DFT results

Sr3MgIn intermetallic (No. 63), (001) surface plane, 11.5-Å-thick slab; HSE06; calculated band-gap energy 0.00 eV
NaRaIrH6 (sodium radium iridium hydride) (No. 216), (110) surface plane, 11.2-Å-thick slab; PBEsol; calculated band-gap energy 3.03 eV
ScNbFeGe2 (scandium niobium iron germanide) (No. 12); LDA; calculated band-gap energy 0.00 eV
Bi4SeTe5 (Imm2); PBEsol; calculated band-gap energy 0.00 eV
CaSnO3 (calcium tin oxide), (110) slab, around 12 Å in thickness, indices relative to the ordered structure's axes, outermost Ca exchanged for Ba; HISS (remark: doubtful: the cells may differ in a second way, such as a distortion that only some of them made, so their differences needn't come from the stated change); calculated band-gap energy 4.29 eV
Cd5ZnTe6 (cadmium zinc telluride) (No. 157), (10-10) surface plane, 13.6-Å-thick slab; r2SCAN; calculated band-gap energy 1.84 eV
ZrB12 (zirconium boride) (No. 225), (001) surface plane, 3.7-Å-thick slab; r²SCAN+SOC; calculated band-gap energy 0.00 eV; vs observed: bulk ZrB12 (Fm-3m): band gap 0 eV (a metal, no gap)
BiCaS2Br (No. 12), (110) surface plane, 7.7-Å-thick slab; HSE12s; calculated band-gap energy 2.94 eV
TaPd2 intermetallic (No. 139), (001) surface plane, 12.5-Å-thick slab; HSEsol; calculated band-gap energy 0.00 eV
Mg4IrCu2 intermetallic (No. 166), (0001) surface plane, 21.1-Å-thick slab; r²SCAN+SOC; calculated band-gap energy 0.00 eV
FeSi-type OsSi (No. 198); GW (G₀W₀@PBEsol); calculated band-gap energy 0.88 eV; vs observed: band gap 0.34 eV (direct)
GaAl2N3 (gallium aluminum nitride), (010) slab, approximately 14 Å thick, {110} in cubic notation, with boron replacing the outermost aluminum; HSE06; calculated band-gap energy 3.20 eV
Ra2IBr7 (No. 1); HSE06; calculated band-gap energy 2.72 eV
Hf2ZrNbS8 (hafnium zirconium niobium sulfide) (No. 6); r²SCAN+D3(BJ); calculated band-gap energy 0.00 eV
Ir5Rh4 intermetallic (No. 139), (001) surface plane, 5.7-Å-thick slab; HSE06; calculated band-gap energy 0.00 eV
Ba2CaUO6 (barium calcium uranium oxide) (No. 14), (010) surface plane, 12.2-Å-thick slab; HSE06; calculated band-gap energy 3.41 eV